Computed values

silicon (No. 11), P at a substitutional site (site 6 of 9), 1 out of 36 by DFT (PBEsol) → calculated largest eigenvalue gap in the neighborhood of the Fermi level 0.374 eV, calculated energy gap between occupied and unoccupied states 0.000 eV; vs measured: undoped Si (diamond structure, Fd-3m): band gap 1.1 eV (0 K)
ZnCd3Se3Te (No. 6), Au replacing Zn, 1 out of 4 by hybrid DFT (HSE06) → calculated largest eigenvalue gap in the neighborhood of the Fermi level 0.924 eV, calculated energy gap between occupied and unoccupied states 0.000 eV
Ga5As3Sb2 (No. 8), neutral vacancy on the Ga sublattice (next to 4 As), supercell of 30 atoms by hybrid DFT (HSE06) → calculated largest eigenvalue gap in the neighborhood of the Fermi level 0.727 eV, calculated energy gap between occupied and unoccupied states 0.000 eV; vs measured: GaAs0.6Sb0.4 (alloy, F-43m): band gap 0.95 eV (298 K, E0 transition; flash-evaporated films and bulk samples, optical measurement)
CrRbCl3 (No. 15) by DD-PBE0 (remark: not the ground state) → calculated largest eigenvalue gap in the neighborhood of the Fermi level 4.815 eV, calculated energy gap between occupied and unoccupied states 4.815 eV, maximum site-projected spin moment 3.613 Bohr magnetons
Zn4Cd4Se7Te (No. 6), neutral vacancy on the Se sublattice (site 5 of 7), supercell of 32 atoms by DFT (r2SCAN) → calculated largest eigenvalue gap in the neighborhood of the Fermi level 1.445 eV, calculated energy gap between occupied and unoccupied states 1.445 eV
OsRbCsO4 (No. 82), K replacing Rb, 1 out of 4 by r2SCAN+D3(BJ) → calculated largest eigenvalue gap in the neighborhood of the Fermi level 1.740 eV, calculated energy gap between occupied and unoccupied states 1.740 eV
ZnCd7SeTe7 (No. 160) by vdW-DF3-opt2 → calculated largest eigenvalue gap in the neighborhood of the Fermi level 0.264 eV, calculated energy gap between occupied and unoccupied states 0.264 eV
CoBaSO (No. 11), Sr replacing Ba, 1 out of 8 by r2SCANh → calculated largest eigenvalue gap in the neighborhood of the Fermi level 2.724 eV, calculated energy gap between occupied and unoccupied states 2.724 eV, total spin magnetic moment of the cell 0.000 Bohr magnetons, maximum site-projected spin moment 2.418 Bohr magnetons; vs measured: undoped CoBaSO (Cmcm): band gap 1.3 eV (single crystal, 295 K, optical conductivity from reflectance)